How well do first-principles methods describe PdC4N2H6Br2 (P21/c)?

Volume
- calculated, r2SCAN+rVV10: 14.26 Å³/atom
- experiment: 14.79 Å³/atom (173 K, diffraction)